Computed values

Crystal  Space group  System  Theory  Remark  Result  measured
AlPS3Se  P1  +1.6% isotropic strain within the (001) plane  r2SCAN  without LO-TO splitting  maximum zone-center phonon frequency (no LO-TO splitting) 538 cm⁻¹  -
WPb3O6  C2/m  -  MACE-MPA-0 (machine-learned potential)  -  G_H 27.17 GPa; isotropic Young's modulus in the Voigt–Reuss–Hill (VRH) scheme 72.57 GPa; highest zone-center phonon frequency of the computed cell 737.4 cm⁻¹; Poisson's ratio from the Hill-averaged bulk and shear moduli 0.336; isotropic aggregate V_P 3.463 km/s; shear sound speed (polycrystalline) 1.723 km/s  -
Lu4SnC2Bi  P-6m2  -  BEEF-vdW  -  V/N 21.3 A^3/atom  -
AlB2N3  P3m1  +0.5% axial strain in the [11-20] direction  PBEsol  -  energy relative to the unstrained structure 0.270 meV/atom; uniaxial stress (tension positive) 2.437 GPa  -
LiAu  P2_13  -  PBEsol  -  EPC constant λ 0.351; electron MFP at 300 K 9.909 nm  -
AuLuBa2O6  Fm-3m  -  PET-MAD-S 1.6+D3(BJ) (machine-learned potential)  -  K_0 136 GPa  -
AlGaZnRu  F-43m  -  LDA  -  calculated band-gap energy 0.00 eV  -
Sc4In2O  I4/mmm  -  PBEsol  -  V/N 19.9 A^3/atom  -
BeGaAlSe4  I-4  -1.6% biaxial strain in the (001) plane  PBEsol  -  lowest Γ-point phonon frequency excluding acoustic modes (imaginary reported as negative) 90.55 cm⁻¹  -
CsClF2  R-3m  -  RPA@r2SCAN  -  heat of formation -1.74 eV/atom  -
CuPdV2  P4/mmm  -  MACE-MPA-0 (machine-learned potential)  -  lowest Γ-point phonon frequency excluding acoustic modes (imaginary reported as negative) 97.97 cm⁻¹  -
RuZr2  I4/mmm  -  PBEsol  -  Debye temperature from elastic wave velocities 349.9 K  -
Ga2Cu2YLa  P-3m1  -  r2SCAN  -  V/N 20.7 A^3/atom  -
Zn4CdO5  R3m  +3% isotropic strain within the (0001) plane  r2SCAN  -  energy relative to the unstrained structure 14.12 meV/atom; half-trace of the in-plane stress tensor (compression negative) 5.852 GPa  -
HfWCu4  F-43m  -  HSE06  doubtful  G_H 70.79 GPa; isotropic Young's modulus in the Voigt–Reuss–Hill (VRH) scheme 184.0 GPa; elastic constant C11 250.5 GPa; elastic constant C12 104.5 GPa; elastic constant C44 69.35 GPa; Poisson's ratio from the Hill-averaged bulk and shear moduli 0.300  -
Sn2Au5  P4/mmm  -  MACE-MPA-0 (machine-learned potential)  -  G_H 3.46 GPa; isotropic Young's modulus in the Voigt–Reuss–Hill (VRH) scheme 10.22 GPa; elastic constant C11 84.95 GPa; elastic constant C12 77.20 GPa; elastic constant C13 78.51 GPa; elastic constant C33 88.66 GPa  -
TiGeO4  I-4m2  keeping the TiSnO4 lattice  r2SCAN+D3(BJ)-ATM  -  lowest Γ-point phonon frequency excluding acoustic modes (imaginary reported as negative) 141.5 cm⁻¹; relative permittivity ε_r (electronic contribution, averaged over directions) 5.220; n_∞ (orientational average) 2.285; optical birefringence (extraordinary minus ordinary) 0.060  -
Sb4S5  P2_1  -  TASK  doubtful  electron effective mass m* 1.15 m_0  -
SrO2  C2/c  -0.75% isotropic strain within the (001) plane  PBEsol  -  V/N 14.7 A^3/atom  unstrained SrO2 (I4/mmm): volume = 13.76 Å³/atom (diffraction)
SnPt2MgSr  I-4m2  -  HSE06  -  calculated band-gap energy 0.00 eV  -
GaCu5  Cmmm  +2% isotropic strain within the (001) plane  rVV10  -  DOS within ~0.2 eV of E_F 0.326 states/eV per atom  -
Nb2TaMoC2  P3m1  -  r2SCAN  -  bulk resistivity at room temperature 22.3 micro-ohm cm  -
TiSi3C4  Amm2  +2% (001) biaxial strain, out-of-plane dimension fixed  HSE06  -  calculated band-gap energy 2.39 eV  -
RuGa2  I4/mmm  -  GAM  -  elastic constant C44 170.2 GPa; Poisson's ratio from the Hill-averaged bulk and shear moduli 0.207; isotropic aggregate V_P 5.911 km/s; shear sound speed (polycrystalline) 3.593 km/s; Debye temperature from elastic wave velocities 487.8 K  RuGa2 (orthorhombic TiSi2 type, Fddd): Debye temperature = 450 K (ceramic, from elastic constants, ultrasonic pulse echo)
Ti2ZnSn  I4/mmm  -  MACE-MPA-0 (machine-learned potential)  -  lowest Γ-point phonon frequency excluding acoustic modes (imaginary reported as negative) 150.5 cm⁻¹  -
B8 BaO  -  -3% isotropic strain within the (11-20) plane  MACE-MPA-0 (machine-learned potential)  without LO-TO splitting  maximum zone-center phonon frequency (no LO-TO splitting) 385 cm⁻¹  unstrained BaO (Fm-3m): highest zone-centre phonon = 146 cm⁻¹ (infrared TO mode)
CsLi2TeI  I4mm  -  r2SCAN-L  -  V/N 33.2 A^3/atom  -
L10 AlMn  -  -0.5% axial strain in the [100] direction  HSE06  doubtful  energy relative to the unstrained structure 0.237 meV/atom; uniaxial stress (tension positive) -0.927 GPa  -
tetragonal YNbO4  I41/a  -  r2SCAN  -  calculated band-gap energy 4.36 eV  YNbO4 (C2/c): band gap = 4.4 eV (transmittance)
ZnCdSSe  P3m1  -  PBEsol  -  V/N 23.5 A^3/atom  -
Zn3BeTe4  P-4m2  -  r2SCAN+D3(BJ)  without LO-TO splitting  maximum zone-center phonon frequency (no LO-TO splitting) 464 cm⁻¹  -
Al2PtCu  Pmmm  keeping the IrPtAl2 lattice  HSE06  -  DOS within ~0.2 eV of E_F 0.265 states/eV per atom; average v_F 8.767 10⁵ m/s  -